1. CrPt$_{2}$Ni (I$\bar{4}$m2): DFT-r2SCAN (remark: doubtful) atomic volume 13.7 Å^3/atom
2. HfNb$_{2}$In (P4/mmm): AM05 atomic volume 19.1 Å^3/atom
3. pyrochlore Y$_{2}$Mo$_{2}$O$_{7}$, (001)-plane biaxial strain: -1%: DFT-PBEsol atomic volume 12.0 Å^3/atom [expt.: unstrained Y2Mo2O7 (Fd-3m): volume = 12.17 Å³/atom (diffraction)]
4. FeMnNi3 (Cmcm): MEAM (force field) (remark: doubtful: it relaxed to a cell whose proportions differ from the given one's by over 8%) atomic volume 11.5 Å^3/atom
5. monosilane (SiH$_{4}$) (C2/c), under 2 GPa pressure: DFT (LDA) atomic volume 8.8 Å^3/atom
6. ordered La$_{2}$Ni$_{3}$AuSi$_{0.5}$Ge$_{3.5}$ (I$\bar{4}$2m), (001)-plane biaxial strain: -1%: DFT-HSE06 atomic volume 17.5 Å^3/atom
7. ordered Ta$_{0.6}$Nb$_{0.4}$C (Immm): DFT-r2SCAN atomic volume 11.2 Å^3/atom
8. RhAsS (Pmn2$_{1}$): DFT-r2SCAN atomic volume 16.8 Å^3/atom
9. SnZrSe2Te2 (Cm): rev-vdW-DF2 atomic volume 29.4 Å^3/atom
10. SrCd$_{2}$F$_{6}$ (C2/m): SevenNet-l3i5+D3(BJ) (machine-learned potential) atomic volume 17.5 Å^3/atom
11. Ti4Ru2NiAl9 (P4mm): DFT-PBEsol atomic volume 14.6 Å^3/atom
12. A15 trivanadium silicide (Pm$\bar{3}$n), under uniaxial strain of -0.75% in the [111] direction: PET-OMAD-S (machine-learned potential) atomic volume 12.5 Å^3/atom [expt.: unstrained V3Si (Pm-3n): volume = 13.24 Å³/atom (diffraction)]